DFT results

Crystal, Space group, Case, Method, Longitudinal sound velocity v_l (polycrystalline) [km/s], Aggregate shear-wave velocity V_S [km/s], Debye temperature from elastic constants [K], experimental value
zinc-blende GaSb, F-43m, -, PET-OMAD-S (machine-learned potential), 3.851, 2.161, 234.4, "longitudinal speed of sound = 4.26 km/s (298 K), transverse speed of sound = 2.52 km/s, Debye temperature = 266 K (referred to 0 K)"
niobium iron antimonide half-Heusler, -, -, DFT-PBEsol, 5.841, 3.148, 406.8, "Debye temperature = 375 K (polycrystal, calorimetric, C/T vs T² fit below 11 K)"
B2 RhY, -, -, DFT-PBEsol, 4.572, 2.142, 267.4, -
Zr3ScRu4, Im-3m, -, DFT-PBEsol, 5.842, 3.121, 406.7, -
galena (lead monosulfide), "Fm-3m, no. 225", at 2 GPa, DFT-PBEsol, 3.785, 2.077, 236.0, "PbS (NaCl type, Fm-3m) at ambient pressure: transverse speed of sound = 1910 m/s; PbS (cubic NaCl, Fm-3m) at ambient pressure: Debye temperature = 225 K (calorimetric, 3-D Debye fit to heat capacity, 50 K to room temperature); PbS (cubic, Fm-3m) at ambient pressure: longitudinal speed of sound = 4080 m/s (298 K)"
TiSiO4, I-4m2, -, rigid-ion Morse (force field), 8.932, 4.218, 520.4, -
antifluorite dimagnesium germanide, -, at 1.5 GPa, DFT-PBEsol, 6.089, 3.754, 447.7, "Mg2Ge (Fm-3m) at ambient pressure: Debye temperature = 492 K (single crystal, from elastic constants)"
B3N2P, "I-4m2, no. 119", -1% biaxial strain in the (100) plane, DFT-PBEsol, 13.74, 8.775, 1468, -
body-centered cubic elemental tantalum, -, -, PET-OMat-S (machine-learned potential), 3.764, 1.446, 185.4, "longitudinal speed of sound = 4159 m/s (293 K), transverse speed of sound = 2090 m/s (isotropic, derived from tabulated elastic moduli), Debye temperature = 240 K (bcc)"
Ir3Si, "Pm-3m, no. 221", -, MACE-MPA-0 (machine-learned potential), 5.332, 2.651, 367.3, -
antifluorite dimagnesium silicide, -, -, DFT-PBE, 7.639, 4.804, 567.0, Debye temperature = 450 K (300 K)
AuGa2, "Fm-3m, no. 225", -, PET-OMAD-S (machine-learned potential), 3.172, 1.086, 138.4, "Debye temperature = 192 K (CaF2 type, calorimetric, from 1.4-4.2 K heat capacity, low-temperature calorimetry)"